Computed values

Task: estimate the WC result for S(O) in rutile tungsten dioxide in P42/mnm, no. 136 (doped with 12.5% sulfur) (remark: doubtful: the cells may differ in a second way, such as a distortion that only some of them made, so their differences needn't come from the stated change).
Answer: density of electronic states g(E) within roughly 0.4 eV on either side of the Fermi level 0.327 states/eV per atom

Q: What does MACE-MPA-0 (machine-learned potential) give for YSc4N5 in C2/m?
A: The Hill shear modulus is 148.1 GPa, the E_VRH is 348.4 GPa, the VRH Poisson's ratio is 0.176, the polycrystalline longitudinal sound velocity is 9.049 km s⁻¹, the shear sound speed (polycrystalline) is 5.675 km s⁻¹ and the θD from elastic constants is 807.5 K.

Task: estimate the r²SCAN+D4 result for tetragonal Be3Cd12AsSe14 in I-4, no. 82.
Answer: maximum local spin moment 0.300 μB

Q: What does DFT (PBEsol) give for As(P) (4-fold site) in orthorhombic BaCu2P2 in Cmme, no. 67 (on 1 of 12 sublattice sites) (remark: doubtful: it relaxed to a cell whose proportions differ from the given one's by over 8%)?
A: The density of electronic states g(E) within roughly 0.4 eV on either side of the Fermi level is 0.343 states/eV per atom.

Task: estimate the optB88-vdW result for neutral K(i) in trigonal KTlAu2Te2 in P-3m1, no. 164 (24-atom supercell, referenced to the pure elements) (remark: doubtful: it includes the strain energy of another functional's geometry).
Answer: defect formation enthalpy ΔHf -0.17 eV

Q: What does DFT-LDA give for Sb substituting for Se (site 2 of 4) in In5Ga3Se4S4 in P1 (1 in 8) (remark: doubtful)?
A: The total spin magnetic moment of the cell is 0.490 μB and the maximum local spin moment is 0.107 μB.

Task: estimate the r2SCAN meta-GGA result for S substituting for O (next to 1 Lu and 2 Ta) in LuTaO4 in C2/m (1 in 24).
Answer: substitution energy 4.12 eV

Q: What does BEEF-vdW give for Ge(Al) in tetragonal Co3PtAl4 in P4/mmm, no. 123 (on 1 of 16 sublattice sites)?
A: The density of electronic states g(E) within roughly 0.4 eV on either side of the Fermi level is 0.487 states/eV per atom.

Task: estimate the HLE17 result for monoclinic Tl2PdHgCl6 in C2/m, no. 12.
Answer: calculated lowest direct bandgap 1.859 eV

Task: estimate the PET-MAD-S 1.6 (machine-learned potential) result for tetragonal CaScTaIr2 in I-4m2, no. 119.
Answer: volume per atom 21.0 A^3/atom

Q: What does DFT (PBEsol) give for neutral Ti(i) in trigonal Ti6N in P-31m, no. 162 (calculated in a cell of 28 atoms)?
A: The density of electronic states g(E) within roughly 0.4 eV on either side of the Fermi level is 0.972 states/eV per atom.

Task: estimate the HSE06 hybrid DFT result for the (100) surface of tetragonal barium copper sulfur fluoride (BaCuSF) in P4/nmm, no. 129 (d_slab = 8.1 Å).
Answer: calculated lowest direct bandgap 2.857 eV
In the lab, bulk BaCuSF (P4/nmm) shows an optical gap of 3.2 eV (at about 300 K).

Task: estimate the r²SCAN+D3(BJ) result for a neutral Zn vacancy (4-fold site) in Ba2MgAu4Zn3 in P-4m2 (30-atom cell, from the pure elements).
Answer: defect formation enthalpy ΔHf 0.90 eV

Q: What does rVV10 give for a freestanding sheet of monoclinic TlGeF2Br in P21/m, no. 11 (3-layer-thick film) (remark: doubtful: the cell may not be fully relaxed)?
A: The EA is 3.34 eV.

Q: What does HSE06 hybrid DFT give for the (110) surface of Ba9Ga4 in I4/m (9.4 Å film)?
A: The density of electronic states g(E) within roughly 0.2 eV on either side of the Fermi level is 1.144 states/eV per atom.

Task: estimate the DFT-LDA result for the (10-11) rhombohedral Au6Cu7 surface in R-3m, no. 166 (d_slab = 8.4 Å) (remark: doubtful: it includes the strain energy of another functional's geometry).
Answer: surface formation energy 1.81 J/m²

Q: What does PET-OMat-S (machine-learned potential) give for the (001) trirutile MgBi2O6 surface (d_slab = 4.9 Å)?
A: The surface formation energy is 1.55 J/m².

Task: estimate the PBEsol+DMFT result for hexagonal MnFeP in P-62m, no. 189.
Answer: largest long-lived d-shell local moment in the paramagnetic state 2.798 μB and maximum equal-time d-shell moment 3.120 μB

Task: estimate the SOGGA result for Mo(Sn) in trigonal IrSn in P-3m1, no. 164 (on 1 of 18 sublattice sites).
Answer: density of electronic states g(E) within roughly 0.4 eV on either side of the Fermi level 0.440 states/eV per atom

Task: estimate the HSE06 hybrid DFT result for Sc(Ir) (13-fold site) in tetragonal Ir3Si in I4/mcm, no. 140 (on 1 of 24 sublattice sites).
Answer: density of electronic states g(E) within roughly 0.4 eV on either side of the Fermi level 0.357 states/eV per atom

Task: estimate the DFT-LDA result for the (11-20) surface of BeHgS2 in R3m (7.5 Å film).
Answer: valence band maximum below the vacuum level 6.09 eV

Task: estimate the r²SCAN+D3(BJ) result for neutral V(Ga) (site 6 of 7) in triclinic Ga7N2P3As2 in P1, no. 1 (28-atom supercell, referenced to the pure elements).
Answer: defect formation enthalpy ΔHf 4.34 eV

Task: estimate the r2SCAN meta-GGA result for Ni(Al) in tetragonal AgCu2AlS4 in I-42m, no. 121 (on 1 of 4 sublattice sites).
Answer: substitution energy 2.29 eV

Task: estimate the SevenNet-0 (machine-learned potential) result for Cd(In) in tetragonal Ca2PdIn in P4/mmm, no. 123 (on 1 of 8 sublattice sites).
Answer: substitution energy 0.20 eV